Computed values

PET-OMat-S (machine-learned potential) run on BN (space group No. 216), -1% biaxial strain parallel to (111) finished: volume per atom = 6 Å3/atom; vs measured: unstrained BN (F-43m): volume 5.91 Å³/atom (diffraction)
HSE03 run on ordered HgS0.5Se0.5 (space group No. 156), lattice parameters set to Cd2SSe values finished: calculated E_gap = 0.0 eV
r2SCAN run on RhNiAl2 (space group No. 123) finished: volume per atom = 13 Å3/atom
PET-OMAD-S (machine-learned potential) run on TiMoN2 (space group No. 187) finished: enthalpy of formation = -1.2 eV per atom